{"formula": "L12 HfIr3", "case": "+0.75% shear deformation between [001] and [110]", "xc": "r²SCAN", "remark": "without LO-TO splitting", "highest zone-center phonon frequency [cm⁻¹]": 175}
{"formula": "Mo5Al", "sg": "Cmmm", "case": "on the lattice of Nb5Al", "xc": "vdW-DF-cx", "density of states within about 0.2 eV of the Fermi level [states/eV per atom]": 1.039}
{"formula": "InAlPb2", "sg": "P4/mmm", "xc": "r2SCAN-L", "density of states within about 0.2 eV of the Fermi level [states/eV per atom]": 0.469, "mean Fermi velocity [10⁵ m/s]": 9.698}
{"formula": "NaAuSe", "sg": "F-43m", "xc": "PET-OMAD-S+D3(BJ) (machine-learned potential)", "bulk modulus [GPa]": 58}
{"formula": "SnSi7", "sg": "P-4m2", "case": "-1.2% biaxial strain parallel to (001)", "xc": "HSE06", "calculated smallest direct gap [eV]": 0.954}
{"formula": "Sc3MgAg2", "sg": "P4/mmm", "xc": "HSE06", "calculated band gap [eV]": 0.00}
{"formula": "CaZnGe2", "sg": "R-3m", "xc": "r²SCAN", "remark": "doubtful", "mean Fermi velocity [10⁵ m/s]": 5.699}
{"formula": "Ga6Se5S", "sg": "Cm", "xc": "rVV10", "remark": "doubtful: it relaxed to a cell whose proportions differ from the given one's by over 8%", "mean electron effective mass [electron masses]": 0.07}
{"formula": "Co4P4SeS3", "sg": "R3", "xc": "r²SCAN", "hole mass (harmonic mean over directions) [m_e]": 0.469, "highest zone-centre vibration of the computed cell [cm⁻¹]": 470.2, "energy of mixing from CoPSe and CoPS in the P213 structure [meV/atom]": 11.39}
{"formula": "YGe3", "sg": "Cmcm", "case": "+2% [010] uniaxial strain", "xc": "CHGNet 0.3.0 (machine-learned potential)", "energy relative to the unstrained cell [meV/atom]": 0.873, "uniaxial stress, positive in tension [GPa]": 0.674}
{"formula": "Hf2SnN MAX phase", "xc": "r²SCAN", "lowest optical phonon at the zone centre (negative if imaginary) [cm⁻¹]": 53.62}
{"formula": "chalcopyrite CdGeP2", "case": "+0.5% biaxial strain parallel to (001)", "xc": "SCAN+rVV10", "volume [Å³ per atom]": 22.3, "observed": "unstrained CdGeP2 (I-42d): volume 22.15 Å³/atom (diffraction)"}
{"formula": "Ga4Al2P3As3", "sg": "P-4m2", "xc": "r2SCAN+D4", "lowest optical phonon at the zone centre (negative if imaginary) [cm⁻¹]": 61.42, "mean electronic relative permittivity": 9.319, "long-wavelength refractive index (mean over directions)": 3.053}
{"formula": "LuSi2", "sg": "I41/amd", "xc": "PBEsol", "resistivity at 300 K [μΩ cm]": 32.9}
{"formula": "CdMgSSe", "sg": "R3m", "case": "-0.75% biaxial strain parallel to (0001)", "xc": "PET-OMat-S+D3(BJ) (machine-learned potential)", "energy relative to the unstrained cell [meV/atom]": 0.784, "mean in-plane stress, positive in tension [GPa]": -0.661}
{"formula": "TiZn5", "sg": "Cmmm", "case": "cell parameters taken from HfZn5", "xc": "PET-MAD-S 1.6 (machine-learned potential)", "lowest optical phonon at the zone centre (negative if imaginary) [cm⁻¹]": 86.99}
{"formula": "BaRhIrAl2", "sg": "I-4m2", "xc": "HSE06", "remark": "doubtful: it includes the strain energy of another functional's geometry", "formation energy [eV per atom]": -0.77}
{"formula": "Sc2PdCu", "sg": "P4/mmm", "xc": "r2SCAN+rVV10", "calculated band gap [eV]": 0.00}
{"formula": "LaY2Cu", "sg": "P4/mmm", "xc": "r²SCAN", "formation energy [eV per atom]": -0.09}
{"formula": "Sc2Te2Se", "sg": "Cc", "case": "+4.5% shear deformation between [010] and [001]", "xc": "evGW0@r2SCAN", "calculated smallest direct gap [eV]": 1.858}
{"formula": "Cs2AgTaSe4", "sg": "Fddd", "xc": "optPBE-vdW", "calculated smallest direct gap [eV]": 2.215}
{"formula": "VW2S4", "sg": "C2/m", "xc": "HSE06", "volume [Å³ per atom]": 16.6}
{"formula": "In2AlAsSb2", "sg": "P3m1", "case": "+2% (0001) biaxial strain, out-of-plane dimension fixed", "xc": "r²SCAN", "energy relative to the unstrained cell [meV/atom]": 8.987, "mean in-plane stress, positive in tension [GPa]": 2.221}
{"formula": "orthorhombic FeS2", "xc": "LDA", "volume [Å³ per atom]": 12.7, "observed": "volume 13.61 Å³/atom (diffraction)"}